Relaxed structures from a DFT study of Fe on Ga's site in Ga2O3 (R-3c)

They can include metastable forms, forms that only their symmetry keeps from distorting, and reference structures, such as a clean host or a free molecule. Many lattices were held, and may come from another functional.

A supercell with the defect (1 Fe, 31 Ga and 48 O atoms, charge +2, net moment 3 μB), relaxed in r2SCAN:
80
Lattice="-4.9964 -8.6539 0 -9.9927 0 0 -4.9964 -2.8846 -8.9768" pbc="T T T"
Ga -14.988 -8.653 -8.68
Ga -10.018 -8.656 -8.694
Ga -12.479 -4.303 -8.693
Ga -7.478 -4.348 -8.695
O -13.968 -10.109 -7.868
O -16.757 -8.803 -7.868
O -11.747 -8.801 -7.854
O -9.248 -7.097 -7.857
O -14.236 -7.041 -7.869
O -11.515 -5.75 -7.859
O -6.486 -5.773 -7.855
O -9.211 -4.458 -7.857
O -11.742 -2.729 -7.854
O -9.132 -10.197 -7.768
O -14.253 -4.301 -7.763
O -6.582 -2.809 -7.768
Ga -12.484 -7.195 -7.032
Ga -7.51 -7.213 -7.033
Ga -9.981 -2.896 -7.034
Fe -4.994 -2.885 -6.902
Ga -17.444 -10.09 -6.432
Ga -12.514 -10.062 -6.431
Ga -15.004 -5.808 -6.431
Ga -9.991 -5.769 -6.436
O -10.744 -10.271 -5.619
O -15.724 -10.23 -5.615
O -13.258 -8.506 -5.614
O -8.257 -8.544 -5.63
O -15.982 -7.228 -5.614
O -10.977 -7.217 -5.618
O -13.26 -5.888 -5.628
O -8.244 -5.901 -5.619
O -10.754 -4.193 -5.62
O -5.717 -4.17 -5.62
O -13.516 -2.865 -5.62
O -8.456 -2.88 -5.63
Ga -14.988 -8.654 -4.764
Ga -9.973 -8.634 -4.778
Ga -12.482 -4.352 -4.777
Ga -7.519 -4.321 -4.777
Ga -12.492 -7.221 -4.195
Ga -7.483 -7.207 -4.195
Ga -9.999 -2.877 -4.196
Ga -4.996 -2.883 -4.087
O -11.493 -8.669 -3.394
O -6.51 -8.653 -3.359
O -14.23 -7.34 -3.357
O -9.218 -7.345 -3.366
O -11.746 -5.648 -3.364
O -6.732 -5.618 -3.393
O -9.012 -4.31 -3.366
O -4.013 -4.341 -3.359
O -11.749 -3.018 -3.393
O -6.748 -3.006 -3.357
O -9.235 -1.309 -3.358
O -4.223 -1.305 -3.358
Ga -9.991 -5.769 -2.563
Ga -5.012 -5.782 -2.542
Ga -2.476 -1.45 -2.543
Ga -7.497 -1.421 -2.541
Ga -14.988 -8.653 -1.939
Ga -9.963 -8.666 -1.944
Ga -12.514 -4.347 -1.944
Ga -7.498 -4.295 -1.944
O -13.245 -8.769 -1.107
O -8.215 -8.783 -1.083
O -10.71 -7.091 -1.132
O -5.77 -7.089 -1.108
O -13.489 -5.802 -1.082
O -8.49 -5.73 -1.132
O -10.775 -4.49 -1.132
O -5.758 -4.46 -1.128
O -3.252 -2.761 -1.127
O -8.273 -2.724 -1.084
O -10.962 -1.452 -1.107
O -5.976 -1.437 -1.126
Ga -12.429 -7.216 -0.345
Ga -7.521 -7.156 -0.346
Ga -10.027 -2.935 -0.347
Ga -4.996 -2.885 -0.293

A supercell with the defect (1 Fe, 63 Ga and 96 O atoms, charge +2, net moment 3 μB), relaxed in r2SCAN:
160
Lattice="9.9927 -5.7693 -4.4884 0 11.5386 -4.4884 9.9927 5.7693 4.4884" pbc="T T T"
O 10.726 4.358 -7.764
O 8.403 5.841 -7.764
O 10.85 7.111 -7.764
Fe 9.993 5.77 -6.898
Ga 9.98 2.846 -6.431
Ga 7.467 7.242 -6.432
Ga 12.531 7.22 -6.431
O 11.725 0.131 -5.613
O 9.006 1.432 -5.609
O 6.754 2.768 -5.619
O 11.716 2.767 -5.623
O 9.272 4.484 -5.622
O 14.211 4.465 -5.619
O 6.531 5.779 -5.623
O 11.466 5.788 -5.622
O 9.241 7.036 -5.622
O 4.244 7.089 -5.613
O 14.242 7.084 -5.609
O 6.73 8.792 -5.61
O 11.732 8.763 -5.622
O 9.013 10.075 -5.619
O 14.01 10.088 -5.613
Ga 9.99 -0.013 -4.778
Ga 7.469 4.338 -4.765
Ga 12.494 4.3 -4.765
Ga 4.987 8.663 -4.778
Ga 10.015 8.671 -4.765
Ga 15.002 8.658 -4.778
Ga 9.968 -2.891 -4.209
Ga 7.498 1.443 -4.195
Ga 12.489 1.427 -4.187
Ga 4.985 5.78 -4.187
Ga 14.987 5.772 -4.196
Ga 2.506 10.121 -4.209
Ga 7.494 10.093 -4.195
Ga 12.506 10.102 -4.187
Ga 17.506 10.078 -4.209
Ga 9.993 5.769 -4.083
O 8.241 -3.041 -3.364
O 13.209 -3.039 -3.379
O 10.744 -1.342 -3.366
O 8.48 -0.006 -3.37
O 13.474 -0.007 -3.362
O 5.76 1.316 -3.376
O 10.751 1.298 -3.366
O 15.746 1.307 -3.351
O 3.252 3.018 -3.351
O 8.267 3.031 -3.392
O 13.238 3.009 -3.366
O 5.98 4.339 -3.366
O 10.975 4.315 -3.366
O 15.966 4.33 -3.376
O 3.25 5.643 -3.362
O 8.242 5.646 -3.366
O 13.228 5.644 -3.391
O 5.742 7.348 -3.365
O 10.762 7.347 -3.366
O 15.751 7.347 -3.371
O 0.757 7.388 -3.378
O 8.484 8.633 -3.392
O 3.459 8.675 -3.366
O 13.486 8.661 -3.366
O 18.5 8.657 -3.364
O 5.748 9.967 -3.371
O 10.761 9.959 -3.365
O 15.777 9.975 -3.366
O 3.239 11.692 -3.364
O 8.253 11.662 -3.376
O 13.256 11.672 -3.362
O 10.981 12.983 -3.351
O 16.013 12.959 -3.379
Ga 7.494 -1.436 -2.543
Ga 12.486 -1.441 -2.539
Ga 5.005 2.889 -2.546
Ga 9.992 2.865 -2.527
Ga 14.982 2.89 -2.546
Ga 2.503 7.216 -2.539
Ga 7.478 7.223 -2.527
Ga 12.509 7.221 -2.527
Ga 17.483 7.208 -2.543
Ga 5.002 11.536 -2.543
Ga 9.993 11.529 -2.546
Ga 14.991 11.533 -2.539
Ga 5.012 -0.004 -1.965
Ga 17.484 4.343 -1.965
Ga 7.483 12.97 -1.965
Ga 9.992 -0.011 -1.945
Ga 14.995 -0.002 -1.939
Ga 2.494 4.323 -1.939
Ga 7.497 4.331 -1.932
Ga 12.487 4.326 -1.931
Ga 4.988 8.66 -1.945
Ga 9.996 8.65 -1.931
Ga 14.999 8.658 -1.945
Ga 12.49 12.987 -1.939
O 4.006 -1.43 -1.123
O 1.736 -0.112 -1.098
O 6.744 -0.134 -1.129
O 11.733 -0.142 -1.119
O 16.76 -0.126 -1.085
O 4.271 1.573 -1.132
O 9.238 1.568 -1.126
O 14.238 1.572 -1.109
O 19.215 1.559 -1.098
O 1.504 2.857 -1.085
O 6.519 2.888 -1.124
O 11.508 2.879 -1.115
O 16.488 2.913 -1.132
O 4.235 4.192 -1.109
O 9.24 4.198 -1.122
O 14.225 4.201 -1.124
O 19.221 4.184 -1.123
O 6.732 5.902 -1.115
O 11.73 5.903 -1.122
O 16.729 5.907 -1.129
O 4.003 7.218 -1.118
O 9.008 7.207 -1.122
O 14.009 7.216 -1.126
O 6.732 8.524 -1.126
O 11.738 8.527 -1.115
O 9.235 10.218 -1.124
O 14.242 10.232 -1.118
O 6.505 11.534 -1.129
O 11.506 11.545 -1.109
O 9.219 12.823 -1.132
O 6.751 14.554 -1.123
O 11.715 14.577 -1.085
O 9.028 15.861 -1.098
Ga 2.558 1.441 -0.344
Ga 7.497 1.439 -0.304
Ga 12.491 1.434 -0.291
Ga 17.458 1.495 -0.345
Ga 4.99 5.773 -0.291
Ga 9.993 5.769 -0.286
Ga 14.991 5.773 -0.304
Ga 7.491 10.096 -0.304
Ga 12.498 10.1 -0.291
Ga 9.962 14.371 -0.345
Ga 5.002 2.892 0.296
Ga 9.999 2.883 0.3
Ga 14.98 2.885 0.296
Ga 7.491 7.207 0.3
Ga 12.489 7.218 0.299
Ga 9.997 11.53 0.297
O 5.975 1.445 1.118
O 8.259 2.75 1.124
O 13.25 2.754 1.139
O 5.753 4.457 1.138
O 10.754 4.459 1.136
O 15.747 4.452 1.118
O 8.478 5.766 1.136
O 13.475 5.778 1.124
O 10.748 7.083 1.136
O 8.245 8.78 1.124
O 10.976 10.097 1.138
O 8.257 11.411 1.118
Ga 7.498 4.316 1.938
Ga 12.499 4.336 1.938
Ga 9.982 8.656 1.938
Ga 9.993 5.769 2.545

A supercell with the defect (1 Fe, 31 Ga and 48 O atoms, charge +2, net moment 3 μB), relaxed in HSE06:
80
Lattice="-4.9859 -8.6358 0 -9.9717 0 0 -4.9859 -2.8786 -8.9693" pbc="T T T"
Ga -14.957 -8.635 -8.664
Ga -10 -8.637 -8.681
Ga -12.451 -4.292 -8.681
Ga -7.463 -4.342 -8.682
O -13.941 -10.089 -7.858
O -16.722 -8.784 -7.859
O -14.205 -7.028 -7.859
O -11.724 -8.78 -7.846
O -9.229 -7.085 -7.848
O -6.475 -5.763 -7.847
O -11.494 -5.737 -7.85
O -9.19 -4.447 -7.847
O -6.566 -2.806 -7.751
O -11.715 -2.724 -7.846
O -9.117 -10.178 -7.75
O -14.224 -4.287 -7.746
Ga -12.457 -7.18 -7.028
Ga -7.496 -7.197 -7.028
Ga -9.961 -2.892 -7.029
Fe -4.985 -2.879 -6.885
Ga -17.406 -10.066 -6.422
Ga -12.493 -10.041 -6.42
Ga -14.971 -5.799 -6.42
Ga -9.971 -5.757 -6.423
O -10.723 -10.252 -5.613
O -15.695 -10.206 -5.607
O -13.231 -8.492 -5.606
O -8.24 -8.527 -5.619
O -15.946 -7.212 -5.605
O -10.951 -7.203 -5.611
O -13.234 -5.876 -5.618
O -8.228 -5.885 -5.612
O -10.735 -4.187 -5.613
O -5.703 -4.161 -5.613
O -13.49 -2.859 -5.613
O -8.439 -2.873 -5.62
Ga -14.957 -8.636 -4.759
Ga -9.949 -8.612 -4.772
Ga -12.454 -4.349 -4.771
Ga -7.51 -4.311 -4.771
Ga -12.467 -7.208 -4.186
Ga -7.466 -7.192 -4.186
Ga -9.98 -2.87 -4.186
Ga -4.986 -2.878 -4.061
O -11.47 -8.651 -3.39
O -6.498 -8.635 -3.352
O -9.196 -7.327 -3.359
O -11.721 -5.641 -3.357
O -6.718 -5.607 -3.389
O -8.998 -4.3 -3.359
O -4.008 -4.334 -3.351
O -11.725 -3.012 -3.389
O -9.216 -1.308 -3.351
O -14.199 -7.324 -3.35
O -6.734 -2.997 -3.35
O -4.212 -1.304 -3.35
Ga -9.971 -5.757 -2.562
Ga -5.005 -5.773 -2.541
Ga -7.483 -1.415 -2.541
Ga -2.468 -1.449 -2.542
Ga -14.957 -8.636 -1.928
Ga -9.94 -8.648 -1.934
Ga -12.491 -4.34 -1.933
Ga -7.484 -4.284 -1.933
O -8.197 -8.762 -1.075
O -13.217 -8.749 -1.104
O -10.687 -7.079 -1.128
O -5.76 -7.075 -1.105
O -13.46 -5.793 -1.074
O -8.471 -5.717 -1.128
O -10.756 -4.48 -1.128
O -5.748 -4.447 -1.124
O -3.248 -2.759 -1.124
O -8.259 -2.719 -1.077
O -10.938 -1.451 -1.104
O -5.96 -1.434 -1.123
Ga -7.506 -7.139 -0.35
Ga -10.009 -2.932 -0.351
Ga -12.4 -7.203 -0.349
Ga -4.986 -2.879 -0.292

A supercell with the defect (1 Fe, 31 Ga and 48 O atoms, charge +2, net moment 3 μB), relaxed in PBEsol:
80
Lattice="-5.0039 -8.667 0 -10.0078 0 0 -5.0039 -2.889 -8.9679" pbc="T T T"
Ga -15.011 -8.666 -8.659
Ga -10.032 -8.672 -8.673
Ga -7.489 -4.352 -8.674
Ga -12.501 -4.31 -8.672
O -13.987 -10.124 -7.856
O -16.783 -8.819 -7.856
O -14.26 -7.049 -7.857
O -9.148 -10.221 -7.757
O -11.766 -8.815 -7.842
O -9.265 -7.106 -7.845
O -11.531 -5.759 -7.848
O -6.494 -5.781 -7.844
O -9.227 -4.466 -7.845
O -14.281 -4.304 -7.751
O -6.585 -2.81 -7.758
O -11.762 -2.731 -7.842
Ga -12.505 -7.205 -7.029
Ga -7.522 -7.226 -7.03
Ga -9.995 -2.901 -7.031
Fe -5.002 -2.889 -6.89
Ga -17.472 -10.11 -6.413
Ga -12.529 -10.076 -6.412
Ga -15.029 -5.813 -6.412
Ga -10.007 -5.778 -6.416
O -10.759 -10.291 -5.61
O -15.745 -10.249 -5.606
O -8.27 -8.559 -5.623
O -13.277 -8.517 -5.605
O -16.01 -7.239 -5.604
O -10.997 -7.228 -5.608
O -13.281 -5.898 -5.621
O -8.255 -5.913 -5.61
O -10.77 -4.197 -5.611
O -5.724 -4.174 -5.612
O -13.54 -2.87 -5.612
O -8.469 -2.884 -5.624
Ga -15.011 -8.667 -4.764
Ga -9.99 -8.651 -4.779
Ga -12.504 -4.357 -4.778
Ga -7.528 -4.327 -4.779
Ga -12.511 -7.233 -4.178
Ga -7.495 -7.218 -4.179
Ga -10.016 -2.882 -4.179
Ga -5.004 -2.888 -4.075
O -11.51 -8.682 -3.386
O -6.519 -8.667 -3.352
O -9.234 -7.359 -3.359
O -11.766 -5.654 -3.357
O -6.744 -5.626 -3.385
O -9.023 -4.317 -3.361
O -4.018 -4.347 -3.352
O -11.768 -3.024 -3.384
O -9.251 -1.309 -3.351
O -14.253 -7.353 -3.349
O -6.759 -3.013 -3.35
O -4.232 -1.305 -3.35
Ga -10.007 -5.778 -2.565
Ga -5.02 -5.79 -2.545
Ga -2.482 -1.453 -2.546
Ga -7.509 -1.425 -2.544
Ga -15.012 -8.667 -1.925
Ga -9.98 -8.679 -1.931
Ga -12.533 -4.353 -1.93
Ga -7.509 -4.303 -1.931
O -13.266 -8.783 -1.1
O -8.226 -8.799 -1.078
O -10.726 -7.101 -1.127
O -5.779 -7.101 -1.101
O -13.512 -5.812 -1.076
O -8.505 -5.74 -1.127
O -10.79 -4.499 -1.128
O -5.765 -4.47 -1.123
O -3.256 -2.763 -1.122
O -8.285 -2.727 -1.08
O -10.979 -1.454 -1.1
O -5.989 -1.439 -1.12
Ga -12.448 -7.226 -0.348
Ga -7.534 -7.168 -0.349
Ga -10.042 -2.94 -0.35
Ga -5.004 -2.89 -0.297
